Simulation summary

crystal  symmetry  case  theory  remark  result  experiment
BPS4  I222, no. 23  -  r2SCAN+D3(BJ)  -  lattice constant a 5.233 Å; lattice constant b 5.603 Å; lattice constant c 8.821 Å; density 2.183 g/cm³; mean distance to the nearest neighbour 1.951 Å; shortest distance from P to its first shell of neighbours 2.038 Å  a = 5.25, b = 5.6, c = 9.04 Å (diffraction, on the paper's own axes), density = 1.98 g/cm³ (α, orthorhombic, experimental, not X-ray)
WSiC2  P3m1, no. 156  uniaxial strain ε = -1.5% along [11-20]  DFT-r2SCAN  -  density of states within about 0.4 eV of the Fermi level 0.314 states/eV per atom  -
Zn4Ga7Al  Amm2  -  rSCAN  doubtful: it includes the strain energy of another functional's geometry  formation energy 0.0 eV per atom  -
Sn3P4  P63/m  -  PET-MAD-S 1.6 (machine-learned potential)  -  bulk modulus 48 GPa  -
NbW2  I4/mmm, no. 139  -  DFT-PBE  -  density of states within about 0.2 eV of the Fermi level 0.406 states/eV per atom; mean Fermi velocity 7.874 10⁵ m/s; shear modulus (Hill average) 115.3 GPa; Young's modulus (Hill average) 300.8 GPa; elastic constant C11 440.2 GPa; elastic constant C12 167.1 GPa  -
Hf3ZrN4  Imm2, no. 44  uniaxial strain ε = +2% along [010]  TPSS  -  calculated band gap 0.0 eV  -
MgCd2ZnO4  P3m1, no. 156  (11-20) biaxial strain, ε = -1.5%  DFT (LDA)  doubtful: the gap is so narrow that the bands may be inverted  hole mass (harmonic mean over directions) 0.263 m_e  -
Mo2Al  I4/mmm, no. 139  -  PET-OMat-S (machine-learned potential)  -  elastic constant C44 76.22 GPa; Poisson's ratio (Hill average) 0.316; longitudinal speed of sound in a polycrystal 5.995 km/s; transverse speed of sound in a polycrystal 3.112 km/s; elastic Debye temperature 415.1 K  -
MgNiCr4O8  F-43m, no. 216  -  rigid-ion Morse (force field)  without LO-TO splitting  highest zone-center phonon frequency 839 cm⁻¹  -
Sc3InAl3N7  I4mm, no. 107  -  DFT-PBEsol  -  elastic constant C33 377.1 GPa; elastic constant C44 175.5 GPa; Poisson's ratio (Hill average) 0.210; longitudinal speed of sound in a polycrystal 9.186 km/s; transverse speed of sound in a polycrystal 5.567 km/s; elastic Debye temperature 840.9 K  -
SnSi2O6  C222, no. 21  -  DFT (LDA)  -  density 3.138 g/cm³; mean distance to the nearest neighbour 1.648 Å; lattice constant a 5.195 Å; lattice constant b 9.446 Å; lattice constant c 5.843 Å; mean distance from the Sn site to its 4 nearest neighbours 1.903 Å  -
MgZnO2  Cm, no. 8  -  DFT (LDA)  -  calculated band gap 2.1 eV  Mg0.5Zn0.5O (alloy): band gap = 4.5 eV (film)
RuCoSi4  P4/mmm, no. 123  pressurized to 16 GPa  DFT-PBE  -  density of states within about 0.2 eV of the Fermi level 0.366 states/eV per atom  -
SrPbTi2O6  I4mm, no. 107  -  DFT-r2SCAN  doubtful  mean electron effective mass 0.71 electron masses  -
SbAsP2  P1, no. 1  +6.75% [010]/[100] shear strain  MACE-MPA-0+D3(BJ) (machine-learned potential)  -  lowest optical phonon at the zone centre (negative if imaginary) 76.02 cm⁻¹  -
Tl2OsCl3Br3  Fmm2  -  DFT-PBEsol  -  density 6.541 g/cm³; mean distance to the nearest neighbour 2.615 Å; lattice constant a 9.620 Å; lattice constant b 10.05 Å; lattice constant c 9.930 Å; mean distance from the Tl site to its 12 nearest neighbours 3.489 Å  -
Hg2SSe  P-4m2, no. 115  biaxially strained by +1% in the (001) plane, cell otherwise fixed  revPBE  doubtful: it includes the strain energy of another functional's geometry  energy relative to the unstrained cell -2.557 meV/atom  -
rock-salt InN  Fm-3m  -  GFN1-xTB (tight binding)  -  longitudinal speed of sound in a polycrystal 5.416 km/s; transverse speed of sound in a polycrystal 3.098 km/s; elastic Debye temperature 421.7 K  InN (P63mc): Debye temperature = 660 K (298 K)
CdHgZn2Te4  Cm, no. 8  uniaxial strain ε = +2% along [010]  DFT-PBE  -  energy relative to the unstrained cell 1.640 meV/atom; uniaxial stress, positive in tension 0.846 GPa  -
LiAlSn2O6  R3, no. 146  -  DFT-PBEsol  doubtful  hole mass (harmonic mean over directions) 1.838 m_e  -
NaInS2  R-3m, no. 166  -  DFT-PBEsol  without LO-TO splitting  highest zone-center phonon frequency 285 cm⁻¹  NaInS2 (rhombohedral layered, R-3m): highest zone-centre phonon = 293 cm⁻¹ (film, 300 K, Raman)
Fe6CoPt  P4/mmm, no. 123  (001) biaxial strain, ε = +0.5%  DFT-PBEsol  -  volume 12 Å³ per atom  -
InBiS2  P-6m2, no. 187  pressurized to 3 GPa  DFT-PBE  doubtful  density of states within about 0.2 eV of the Fermi level 0.217 states/eV per atom  -
NbV2O6  P-3m1, no. 164  cell parameters taken from NbZr2O6  PBE+U  -  net magnetic moment 0.3 μB per atom  -
In4GaAs2Bi3  I-4m2, no. 119  -  DFT-PBE  -  density 6.317 g/cm³; mean distance to the nearest neighbour 2.788 Å; lattice constant a 4.580 Å; lattice constant c 32.72 Å; mean distance from the Bi site to its 4 nearest neighbours 2.922 Å  -
GaAl3N4  P3m1, no. 156  (0001) biaxial strain, ε = -1.5%  DFT-PBE  -  calculated band gap 3.1 eV  GaAl3N4 (alloy, P63mc): band gap = 5.2 eV (film, doped, 295 K, photoluminescence)
PtPdSi  P-62m  -1% biaxial strain in the (0001) plane  DFT-PBE  -  lattice constant a 6.396 Å; lattice constant c 3.718 Å; density 12.46 g/cm³; mean distance to the nearest neighbour 2.442 Å; shortest distance from Pd to its first shell of neighbours 2.526 Å; longest distance from Pd to its first shell of neighbours 2.904 Å  -
cubic CsPbCl3  Pm-3m, no. 221  -  DFT-PBEsol  -  calculated band gap 1.8 eV  -
hexagonal close-packed La  -  (0001) biaxial strain, ε = -0.8%  DFT (LDA)  -  lowest optical phonon at the zone centre (negative if imaginary) 28.80 cm⁻¹  -
Fe3Co2  Fmmm, no. 69  -  DFT-PBEsol  -  longest distance from Fe to its first shell of neighbours 2.435 Å  -
Pb2C  Imm2, no. 44  pressurized to 4 GPa  LAK  -  volume 25 Å³ per atom  -
ZrTiSi4  C2/m, no. 12  biaxially strained by +1.6% in the (100) plane, cell otherwise fixed  vdW-DF-cx  -  density of states within about 0.4 eV of the Fermi level 0.284 states/eV per atom  -